PBE predicts that In$_{3}$PSb$_{2}$ (space group I4/mmm) has a lattice constant a of 4.214 Å, a lattice constant c of 17.97 Å, a density of 6.442 g/cm³, a mean distance to the nearest neighbour of 2.846 Å, a shortest distance from P to its first shell of neighbours of 2.698 Å and a longest distance from P to its first shell of neighbours of 2.980 Å.

PBE gives TaSbO$_{5}$ (space group P2/m) (+2.4% (001) biaxial strain) a volume of 14.5 Å³/atom.

SevenNet-0 (machine-learned potential) gives ordered Na$_{0.75}$Rb$_{0.25}$F (space group Cmmm) (Imma-type order, 42% pairs of dissimilar atoms) a volume of 15.6 Å³/atom.

PBEsol predicts that TiSiO$_{4}$ (space group C2) (at 4 gigapascals) has a volume of 14.7 Å³/atom.

r²SCAN gives Nb$_{2}$CuAl (space group Pmmm) (+2% (001) biaxial strain) a lattice constant a of 2.891 Å, a lattice constant b of 4.090 Å, a lattice constant c of 5.440 Å, a density of 7.133 g/cm³, a mean distance to the nearest neighbour of 2.707 Å and a shortest distance from Cu to its first shell of neighbours of 2.720 Å.

LDA gives IrNiCuAl$_{3}$ (space group Cmcm) a density of states within about 0.4 eV of the Fermi level of 0.409 states/eV per atom.

LDA gives Li$_{3}$Co$_{2}$NiO$_{6}$ (space group C2/m) (-1.6% (001) biaxial strain) a density of states within about 0.4 eV of the Fermi level of 0.457 states/eV per atom, a spin polarisation near the Fermi level of 35.63 % and a largest spin moment on one atom of 0.802 μB.

PBEsol predicts that Sn (space group Pm-3m) has a volume of 27.9 Å³/atom. In the lab, Sn (I41/amd) shows a volume of 27.06 Å³/atom (298 K, diffraction).

PBE+U gives KSrVO3 (space group Cmce) a volume of 17.2 Å³/atom.

PET-OMAD-S (machine-learned potential) predicts that Tl$_{3}$Br$_{2}$I (space group P$\bar{6}$m2) (+1% [0001] uniaxial strain) has a volume of 36.9 Å³/atom.

PBEsol gives tetragonal perovskite BaTiO$_{3}$ (remark: doubtful) a lattice constant c of 4.070 Å. Measurements on it find a = 3.992, c = 4.036 Å (ferroelectric tetragonal perovskite, 300 K).

rSCAN predicts that TaMo$_{3}$S$_{8}$ (space group P$\bar{6}$m2) has a density of states within about 0.4 eV of the Fermi level of 0.181 states/eV per atom.

r²SCAN predicts that ordered Hf$_{0.5}$Ti$_{0.5}$O$_{2}$ (space group Cmmm) (remark: doubtful: it includes the strain energy of another functional's geometry) has an energy relative to the P-4m2 structure of -80.84 meV/atom.

PBE predicts that NiAuMg2 (space group P4/mmm) (+1% biaxial strain in the (110) plane) has a lattice constant a of 4.409 Å, a lattice constant c of 3.349 Å, a density of 7.763 g/cm³, a mean distance to the nearest neighbour of 2.768 Å, a shortest distance from Mg to its first shell of neighbours of 2.768 Å and a longest distance from Mg to its first shell of neighbours of 3.349 Å.

r²SCAN+D4 predicts that wurtzite GaP (space group P6$_{3}$mc) (lattice fixed to that of AlP) has a calculated smallest direct gap of 1.687 eV. As measured, GaP (P63mc) has a band gap of 2.19 eV (nanostructure, film, 10 K, photoluminescence excitation).

vdW-DF-cx gives Sr$_{2}$AlTaO$_{6}$ (space group P4/mmm) a calculated smallest direct gap of 1.700 eV.